Compound & Symmetry & System & Theory & Remark & Result & observed \\
\hline
SnTe (tin telluride) & - & sheet & DFT (PBEsol) & doubtful: the k-points may have missed a band edge, or a crossing of bands & ionization potential 4.06 eV & - \\
Ta$_{4}$C$_{3}$N & Pm-3m, no. 221 & - & DFT (PBE) & - & density 14.44 g/cm³; mean distance to the nearest neighbour 2.232 Å; lattice constant a 4.464 Å; mean distance from the Ta site to its 6 nearest neighbours 2.232 Å & - \\
MgO (magnesium oxide) & - & - & GW (G0W0 from PBE) & - & calculated smallest direct gap 7.205 eV & band gap 7.7 eV (approximate) \\
Mn-Ga compound MnGa$_{4}$ & Im-3m, no. 229 & +3.6% (001) biaxial strain & RPBE & - & magnetic moment 0.00 μB/atom & - \\
PbF$_{2}$ (lead fluoride) & P2$_{1}$2$_{1}$2$_{1}$, no. 19 & - & DFT (PBEsol) & - & volume 17.7 Å³/atom & PbF2 (Fm-3m): volume 17.46 Å³/atom (diffraction) \\
Mo6PbS8 & R-3 & - & DFT (PBEsol) & - & volume 18.2 Å³/atom & volume 18.63 Å³/atom (diffraction) \\
ZrHf$_{2}$SiO$_{8}$ & Cmmm, no. 65 & - & r2SCAN meta-GGA & - & calculated smallest direct gap 3.165 eV & - \\
hafnium zirconium niobium nitride (Hf$_{2}$Zr$_{2}$NbN$_{5}$) & I4/mmm, no. 139 & - & PET-OMat-S (machine-learned potential) & - & elastic constant C44 87.95 GPa; Poisson's ratio (Hill average) 0.291; longitudinal speed of sound in a polycrystal 6.540 km/s; transverse speed of sound in a polycrystal 3.548 km/s; elastic Debye temperature 518.6 K & - \\
ordered NaI$_{0.75}$Cl$_{0.25}$ & Pm-3m, no. 221 & - & DFT (PBE) & - & density 3.266 g/cm³; mean distance to the nearest neighbour 3.185 Å; lattice constant a 6.369 Å; mean distance from the Na site to its 6 nearest neighbours 3.185 Å & - \\
Hf2ZrTiO8 & P-42m & -1.5% biaxial strain in the (001) plane & DFT (PBEsol) & - & lattice constant a 4.962 Å; lattice constant c 5.102 Å; density 8.249 g/cm³; mean distance to the nearest neighbour 1.977 Å; shortest distance from Zr to its first shell of neighbours 2.118 Å; longest distance from Zr to its first shell of neighbours 2.254 Å & - \\
K2Ni2O3F2 & C2/m & - & PBE+U & - & volume 17.2 Å³/atom & - \\
TiN (titanium nitride) & - & - & DFT (PBE) & - & elastic constant C44 166.9 GPa & C44 163 GPa (cubic) \\
CaCu5-type LaCo5 & P6/mmm & - & MACE-MPA-0 (machine-learned potential) & - & volume 14.6 Å³/atom & volume 14.96 Å³/atom (diffraction) \\
titanium tantalum oxide (TiTaO$_{4}$) & I-4m2, no. 119 & - & DFT (PBE) & - & density 6.369 g/cm³; mean distance to the nearest neighbour 2.007 Å; lattice constant a 3.928 Å; lattice constant c 9.896 Å; mean distance from the Ti site to its 6 nearest neighbours 2.044 Å & - \\
Tl3SbS3 & R3m & +2.25% uniaxial strain along [11-20], other dimensions held & DFT (PBEsol) & doubtful & static dielectric constant 24.5 & - \\
rubidium copper oxide (Rb$_{3}$CuO$_{2}$) & R-3c, no. 167 & shear strain of +0.75% between the [0001] and [11-20] directions & DFT (PBE) & doubtful & shear stress 0.070 GPa & - \\